Q: What does AM05 give for Zr2PtIr3Si4 (P-4m2, No. 115)?
A: The formation enthalpy is -1.0 eV per atom.

Task: estimate the r²SCAN+rVV10 result for Ge4S3Se (Pmm2).
Answer: electron effective mass 0.27 m_e

Q: What does PET-OMAD-S (machine-learned potential) give for gamma-Bi2Sn2O7 (under biaxial strain of +2% in the (110) plane)?
A: The total energy per atom referenced to zero strain is 8.616 meV atom⁻¹ and the average in-plane normal stress (+ tensile, − compressive) is 4.964 GPa.

Task: estimate the r2SCAN result for MgFeSn (P4/nmm) (spins up-up-down-down).
Answer: highest spin moment of any atom 2.654 μB

Q: What does PBEsol give for MgSc3O (Cmmm, No. 65)?
A: The average volume per atom is 18 Å^3/atom.

Task: estimate the rMS-RPBEl result for Ga2TeSe (Ima2, No. 46) (under biaxial strain of -1.5% in the (001) plane).
Answer: average volume per atom 26 Å^3/atom

Q: What does PBEsol give for ZnS (P4_2/mnm, No. 136)?
A: The K0 is 73 GPa.
Experiment gives ZnS (F-43m) a bulk modulus of 77.1 GPa.

Task: estimate the r2SCAN result for LuCu6O8 (Fm-3m, No. 225).
Answer: calculated band-gap energy 0.0 eV

Task: estimate the rigid-ion Morse (force field) result for BaMg2Si2O7 (C2/c, No. 15) (under biaxial strain of +4.5% in the (001) plane).
Answer: average volume per atom 14 Å^3/atom
As measured, unstrained BaMg2Si2O7 (C2/c) has a volume of 13.19 Å³/atom (diffraction).

Q: What does HSE06 give for CsBe4As3 (P4/mmm, No. 123)?
A: The calculated band-gap energy is 1.1 eV.

Task: estimate the r2SCAN result for CaCu2Se2 (P-3m1, No. 164).
Answer: average volume per atom 20 Å^3/atom

Q: What does r2SCAN give for B2 MgY (Pm-3m)?
A: The C44 is 44.83 GPa, the Poisson's ratio νH in the Hill approximation is 0.247, the polycrystalline longitudinal sound velocity is 4.841 km s⁻¹, the polycrystalline transverse sound velocity is 2.807 km s⁻¹ and the Debye temperature derived from elastic moduli is 306.3 K.
As measured, it has a C44 of 39 GPa.

Task: estimate the MS2 result for CaIn2CdCl6 (R3, No. 146).
Answer: electron effective mass 0.94 m_e

Task: estimate the RPA@PBEsol result for Ni3Sb (P6_3/mmc, No. 194) (remark: doubtful: it includes the strain energy of another functional's geometry).
Answer: formation enthalpy -0.1 eV per atom
Experimentally, Ni3Sb (δ, Pmmn) has a formation enthalpy of -75.3 kJ/mol.

Q: What does r2SCAN give for TaPtSi (Cmcm, No. 63)?
A: The polycrystalline transverse sound velocity is 2.500 km s⁻¹ and the Debye temperature derived from elastic moduli is 336.7 K.
Experimentally, TaPtSi (Pnma) has a Debye temperature of 318 K (polycrystal, calorimetric, low-temperature specific heat).

Q: What does BEEF-vdW give for TaSnSe2 (P6_3/mmc, No. 194)?
A: The formation enthalpy is -0.6 eV per atom.

Q: What does HSE03 give for LaAlRu2O6 (R3, No. 146)?
A: The calculated min. direct gap is 1.421 eV.

Q: What does HSE06+D3(BJ) give for In2S3 (R-3m, No. 166)?
A: The calculated min. direct gap is 1.871 eV.
When In2S3 (β, tetragonal, spinel type, I41/amd) is measured, the smallest direct gap is 2.03 eV.

Q: What does PET-OMat-S (machine-learned potential) give for HfTi2C (Cmmm, No. 65)?
A: The VRH shear modulus G is 52.66 GPa, the Hill-averaged Young's modulus is 138.4 GPa, the Poisson's ratio νH in the Hill approximation is 0.315, the polycrystalline longitudinal sound velocity is 5.080 km s⁻¹, the polycrystalline transverse sound velocity is 2.642 km s⁻¹ and the Debye temperature derived from elastic moduli is 351.1 K.

Q: What does PBE0 give for zinc-blende CdS (F-43m, No. 216) (+2% uniaxial strain parallel to [110])?
A: The calculated band-gap energy is 2.6 eV.
Experiment gives unstrained CdS (sphalerite, F-43m) a band gap of 2.42 eV (298 K).

Q: What does LDA (VWN) give for SnWS2Se2 (P-3m1, No. 164)?
A: The density of states N(E) averaged over approximately EF ± 0.2 eV is 0.262 states/eV per atom.

Task: estimate the mTASK result for Eu2H3Cl (P-3m1, No. 164).
Answer: highest spin moment of any atom 6.750 μB

Q: What does PBEsol give for Sr7In3O2 (Cmmm, No. 65) (+1% uniaxial strain parallel to [100])?
A: The calculated band-gap energy is 0.0 eV.

Q: What does DD-r²SCANH give for Sr2SeI2 (P-3m1, No. 164) (with the lattice vectors of Sr2TeI2) (remark: doubtful: the result may have an error that comes from the set-up or the analysis)?
A: The strong optical absorption onset E_onset at 10 μm⁻¹ is 5.437 eV, the reflectance (589 nm) is 9.461 %, the real refractive index (589 nm) is 1.889, the real refractive index (193 nm) is 2.317 and the 193 nm extinction coefficient is 0.676.

Task: estimate the PBEsol result for InMnVF6 (P312, No. 149) (-1.2% uniaxial strain parallel to [11-20]).
Answer: calculated band-gap energy 0.0 eV

Task: estimate the MS2 result for GaVO4 (Cmmm, No. 65) (remark: doubtful: it includes the strain energy of another functional's geometry).
Answer: formation enthalpy -2.0 eV per atom

Task: estimate the rVV10 result for AuAlF5 (P4/n, No. 85).
Answer: C11 13.57 GPa, C12 26.53 GPa, C13 5.40 GPa, C33 150.9 GPa and C44 5.98 GPa

Task: estimate the MACE-MPA-0+D3(BJ) (machine-learned potential) result for NaLi2Rh3O6 (R-3, No. 148).
Answer: C44 25.64 GPa and Poisson's ratio νH in the Hill approximation 0.321

Task: estimate the SevenNet-0 (machine-learned potential) result for Sr3Al2O6 (I4/mmm, No. 139) (under biaxial strain of -2.4% in the (100) plane).
Answer: total energy per atom referenced to zero strain 8.566 meV atom⁻¹ and average in-plane normal stress (+ tensile, − compressive) -4.463 GPa

Q: What does PBEsol give for TaNiGa (P-62m, No. 189)?
A: The average volume per atom is 14 Å^3/atom.

Task: estimate the HSE12s result for C10H7N3 (P-1) (+2.4% biaxial strain in the (010) plane, other dimensions held).
Answer: calculated min. direct gap 3.151 eV

Q: What does r2SCAN give for Mn3GeTe4 (I-42m, No. 121) (with the lattice vectors of Cu3GeTe4)?
A: The density of states N(E) averaged over approximately EF ± 0.2 eV is 0.533 states/eV per atom, the degree of spin polarisation around EF is -78.28 % and the highest spin moment of any atom is 4.136 μB.